Computed values

Calculations on Y6Si2PTe3 [#12] with PBEsol yield a DOS within ~0.4 eV of EF of 0.251 states/eV per atom. With PBEsol, we obtain for Ni2MgTe3 [#182] (+0.8% (0001) biaxial strain) a DOS within ~0.4 eV of EF of 0.593 states/eV per atom, a ΔE vs. the undeformed cell of 0.928 meV per atom and an avg. in-plane stress (+ = tension) of 0.939 GPa. Calculations on CuCo7Ta3Mo [#156] with r2SCAN yield a DOS within ~0.4 eV of EF of 1.012 states/eV per atom, a spin polarization P close to the Fermi level of -15.01 % and a maximum spin magnetic moment on a single atom of 1.505 μ_B. Calculations on FeCrTa2 [#131] with WC yield a DOS within ~0.4 eV of EF of 0.752 states/eV per atom, a spin polarization P close to the Fermi level of 20.58 % and a maximum spin magnetic moment on a single atom of 0.696 μ_B. With r2SCAN, we obtain for BiSc2Sb [#156] (ordered P3m1 structure with 12% unlike-atom pairs) a DOS within ~0.4 eV of EF of 0.218 states/eV per atom and an energy relative to the P3m1 ordering with 25% unlike pairs of 0.368 meV per atom. Calculations on Fe2Pd3Pt3 [Fmmm] with LDA yield a DOS within ~0.4 eV of EF of 1.138 states/eV per atom and a maximum spin magnetic moment on a single atom of 3.153 μ_B. With PBEsol, we obtain for Cu9InSn2 [P4/mmm] a DOS within ~0.4 eV of EF of 0.291 states/eV per atom. In experiments on ScCo2Sn (Fm-3m), the ordered moment is 0.55 μB (for Co, magnetization at 5 K). With LDA, we obtain for ScCo2Sn [P4/mmm] (P4/mmm order with 33% unlike pairs) a DOS within ~0.4 eV of EF of 0.695 states/eV per atom and a maximum spin magnetic moment on a single atom of 0.000 μ_B. Calculations on Al8Ni2Rh4PtIr [#44] (-4.5% [001] uniaxial strain, lateral dimensions fixed) with BLYP yield a DOS within ~0.4 eV of EF of 0.457 states/eV per atom. With PBEsol, we obtain for BiLa2Te [#67] (ε_biax = +1.5% in the (001) plane, all other strains zero) a DOS within ~0.4 eV of EF of 0.550 states/eV per atom, a ΔE vs. the undeformed cell of 6.104 meV per atom and an avg. in-plane stress (+ = tension) of 1.841 GPa. Calculations on TlMoOF2 [#123] (Pmmm atomic arrangement) with PBEsol yield a DOS within ~0.4 eV of EF of 0.591 states/eV per atom and a ΔE relative to the P4/mmm configuration of 0.004 meV per atom. Calculations on Ta3ReS6Se2 [Imm2] with vdW-DF-cx yield a DOS within ~0.4 eV of EF of 0.360 states/eV per atom. Calculations on W2NbTaSe6Te2 [#156] with rVV10 yield a DOS within ~0.4 eV of EF of 0.570 states/eV per atom. With rVV10, we obtain for Zr2Hf2Se7Te [#8] (+2% [001] uniaxial strain) a DOS within ~0.4 eV of EF of 0.189 states/eV per atom, a ΔE vs. the undeformed cell of 3.011 meV per atom and a uniaxial tensile stress (negative in compression) of 1.819 GPa. With r2SCAN, we obtain for ZnAg2Au3 [#65] (-1.5% [100] uniaxial strain) a DOS within ~0.4 eV of EF of 0.262 states/eV per atom, a ΔE vs. the undeformed cell of 0.168 meV per atom and a uniaxial tensile stress (negative in compression) of -0.312 GPa. Calculations on Te3As4 [#166] (+3% [0001] uniaxial strain, lateral dimensions fixed) with r2SCAN+D3(BJ) (remark: doubtful: the k-mesh, or the interpolation on it, may be too coarse) yield a DOS within ~0.4 eV of EF of 0.184 states/eV per atom.